{"compound": "In₂Al₃As₄Sb", "space_group": "Imm2, orthorhombic", "system": "on the lattice of Ga2Al3As4Sb", "method": "DFT-r2SCAN", "K0 [GPa]": 92}
{"compound": "Zr₅Se₄", "space_group": "I4/m, tetragonal", "method": "MACE-MPA-0 (machine-learned potential)", "K0 [GPa]": 85}
{"compound": "ZrFeSi", "space_group": "P4/nmm, tetragonal", "system": "on the lattice of LuFeSi", "method": "MACE-MPA-0 (machine-learned potential)", "K0 [GPa]": 75}
{"compound": "Ti₂Ag", "space_group": "Cmmm, orthorhombic", "method": "EAM (force field)", "K0 [GPa]": 106}
{"compound": "Ru2Ni4CoCu", "space_group": "C222", "method": "DFT-PBEsol", "K0 [GPa]": 260}
{"compound": "In₂Al₃AsP₄", "space_group": "R3m, rhombohedral", "method": "DFT-PBEsol", "K0 [GPa]": 75}
{"compound": "CaTa₇O₉", "space_group": "P4/mmm, tetragonal", "system": "on the lattice of BaTa7O9", "method": "DFT-PBEsol", "K0 [GPa]": 212}
{"compound": "CoNi₅", "space_group": "Cmmm, orthorhombic", "method": "EAM (force field)", "K0 [GPa]": 180}
{"compound": "RbKBa₂P₂", "space_group": "P4̄m2, tetragonal", "method": "DFT-PBEsol", "K0 [GPa]": 25}
{"compound": "NbHf2SiC4", "space_group": "P3m1", "method": "MACE-MPA-0 (machine-learned potential)", "K0 [GPa]": 140}
{"compound": "TiMn2Ga", "space_group": "Fm-3m", "method": "DFT-PBEsol", "remark": "doubtful", "K0 [GPa]": 182}
{"compound": "ScHfFeGe₂", "space_group": "C2/m, monoclinic", "method": "DFT-PBEsol", "K0 [GPa]": 144}
{"compound": "CoTeBr", "space_group": "P3m1, trigonal", "system": "on the lattice of RhTeBr", "method": "rev-vdW-DF2", "K0 [GPa]": 20}
{"compound": "zinc-blende TiC", "space_group": "F4̄3m, cubic", "method": "DFT-r2SCAN", "K0 [GPa]": 173, "measured": "TiC (Fm-3m): bulk modulus 240 GPa"}
{"compound": "CaCoGe", "space_group": "Pnma, orthorhombic", "system": "at 6 GPa", "method": "DFT-PBEsol", "K0 [GPa]": 117}
{"compound": "Cu₂CoSiSe₄", "space_group": "Pmn2₁, orthorhombic", "method": "MACE-MPA-0 (machine-learned potential)", "remark": "not the ground state", "K0 [GPa]": 62}
{"compound": "Ga₂AlAs₃", "space_group": "Cm, monoclinic", "method": "PET-OMat-S+D3(BJ) (machine-learned potential)", "K0 [GPa]": 69}
{"compound": "Bi₂CN₂O₂", "space_group": "P6₃/mmc, hexagonal", "method": "DFT-r2SCAN", "K0 [GPa]": 107}
{"compound": "Ba₂TiOS₃", "space_group": "Immm, orthorhombic", "system": "on the lattice of Ba2HfOS3", "method": "DFT-r2SCAN", "K0 [GPa]": 50}
{"compound": "Co₄Fe", "space_group": "R3̄m, rhombohedral", "method": "MACE-MPA-0 (machine-learned potential)", "K0 [GPa]": 158}
{"compound": "YMnRh₂", "space_group": "Pmmm, orthorhombic", "method": "PET-OMat-S (machine-learned potential)", "K0 [GPa]": 120}
{"compound": "RuCo₂NiGe₂", "space_group": "P3m1, trigonal", "method": "DFT-PBEsol", "K0 [GPa]": 224}
{"compound": "C₆H₈I₄Hg₂N₂", "space_group": "P1̄, triclinic", "method": "HSE06+D3(BJ)", "K0 [GPa]": 10}
{"compound": "MnFe₅Ni₆", "space_group": "Cmmm, orthorhombic", "method": "MEAM (force field)", "K0 [GPa]": 176}